When intermetallic Hf₂FeCu (#123) is calculated with PBEsol, the ΔHf is -0.22 eV atom⁻¹.
We ran SCAN on GeSe2 (P41212) (+1.5% shear strain between [100] and [001]) and found that its median optical transition energy E_med is 4.680 eV.
When orthorhombic GeS (#62) (+5.4% shear deformation between [010] and [001]) is calculated with LDA, the hole effective mass mh* harmonically averaged over directions is 1.075 mₑ. When unstrained GeS (orthorhombic layered, Pnma) is measured, the hole mass is 2.44 m_e (along c, 77 K, ARPES).
We ran HSE06 on the cobalt palladium tin antimonide Co₆Pd₂Sn₃Sb (#25) and found that its calculated band-gap energy is 0.00 eV.